Formula, Space group, Case, Functional, Remark, Result, measured
Zn3Ga2Si3N8, Cmm2, "In substitutional on Zn (4-fold site), 1 in 6", hybrid DFT (HSE06), -, computed largest spacing between adjacent energy levels near the Fermi level 1.448 eV; computed energy of the lowest unoccupied state relative to the highest occupied state 0.000 eV, -
Ba3Au2Ge4, -, "(001) slab, about 9 Å thick (on the ordered crystal's own axes), with Sr for the outermost Ba", hybrid DFT (HSE06), -, WF 3.61 eV, -
Cu2In2Sb, C2/m, "Li substituting for Cu, 1 in 12", DFT (r2SCAN), -, cell length a 9.856 angstrom; b-axis lattice constant 3.503 angstrom; lattice parameter c 6.339 angstrom; average distance from the impurity site to the 8 nearest atoms 2.975 angstrom; volume change per atom 0.244 %, -
Ga6Al4As5P3Sb2, C2, -, TASK, -, computed energy band gap 1.58 eV, -
Pt9ZnIn2, P4/mmm, "Cd substitutional on In, 1 in 4", hybrid DFT (HSE06), -, substitution energy E_sub 0.96 eV, -
Ca2GaAl, Cmcm, "neutral Al vacancy, 32-atom cell", DFT-PBEsol, -, "near-Fermi-level density of states (DOS, window half-width ≈ 0.4 eV) 0.625 states/eV per atom", -
Au5Sn, R32, -, DFT-PBEsol, -, cell length a 5.061 angstrom; lattice parameter c 14.49 angstrom, "a = 5.092, c = 14.333 Å (diffraction)"
RbK4F5, -, "(110) slab, about 11 Å thick ({321} on the underlying cubic axes), with Na for the outermost K", DFT (r2SCAN), -, conduction band minimum below the vacuum level 0.93 eV, -
Hf5In, P-62m, "(10-10) face, 4.7 Å film", DFT (LDA), -, computed energy band gap 0.00 eV, -
Zr4SiGe7, Cm, -, SevenNet-l3i5 (machine-learned potential), -, formation energy from the elements -0.60 eV atom⁻¹, -
Ni2CuAl5, R3m, "neutral Al-on-Ni antisite defect (6-fold site), 32-atom cell", DFT (r2SCAN), -, "near-Fermi-level density of states (DOS, window half-width ≈ 0.4 eV) 0.426 states/eV per atom", -
Hf3Ni2Ge4, C2/m, -, hybrid DFT (HSE06), -, "near-Fermi-level density of states (DOS, window half-width ≈ 0.4 eV) 0.312 states/eV per atom", -
Pt3Cu7, C2/m, "(010) face, 7.5 Å film", DFT (r2SCAN), -, WF 4.96 eV, -
Cs2NbCl4I2, I4/mmm, -, DFT (r2SCAN), -, "near-Fermi-level density of states (DOS, window half-width ≈ 0.4 eV) 0.787 states/eV per atom", -
fcc Co, -, "(111) face, 6.0 Å film", PBEsol+SOC, -, WF 5.17 eV, "Co (fcc, Fm-3m): work function 5 eV"
delafossite ScCuO2, R-3m, -, AK13, -, computed largest spacing between adjacent energy levels near the Fermi level 2.705 eV; computed energy of the lowest unoccupied state relative to the highest occupied state 2.705 eV, "optical gap 3.88 eV (3-layer polytype, powder, UV-vis absorption spectra)"
NbRhAs2, Pnma, -, HISS, -, "near-Fermi-level density of states (DOS, window half-width ≈ 0.4 eV) 0.337 states/eV per atom", -
ordered inverse spinel Zn2TiO4, -, "Ta substitutional on Ti, 1 in 4", PBEsol+SOC, -, total spin moment per cell 0.924 μ_B; maximum local spin moment 0.344 μ_B; maximum magnitude of the site-projected orbital moment 0.014 μ_B, -
MgCdHg6Se8, Amm2, "neutral Cd-on-Hg antisite defect (site 3 of 3), 32-atom cell, from the pure elements", hybrid DFT (HSE06), doubtful: it includes the strain energy of another functional's geometry, E_f -0.93 eV, -
Pt3Ni2Au, P4/mmm, "(110) face, 3.9 Å film", DFT-PBEsol, -, specific surface energy 2.17 J/m2, -
GaNbO4, Pnc2, "(110) surface, 8.5 Å film", LAK, -, valence band maximum below the vacuum level 8.53 eV, -
tetragonal SrTiO3, -, "Co substitutional on Ti, 1 in 8", DFT-PBEsol, -, total spin moment per cell 1 μ_B; maximum local spin moment 0.714 μ_B, -
Pt2Pd3, I4/mmm, -, SOGGA, -, "near-Fermi-level density of states (DOS, window half-width ≈ 0.4 eV) 1.667 states/eV per atom", -
Ag2O3, Fdd2, "In substituting for Ag, 1 in 12", DD-r²SCANH, -, computed largest spacing between adjacent energy levels near the Fermi level 1.225 eV; computed energy of the lowest unoccupied state relative to the highest occupied state 1.225 eV, -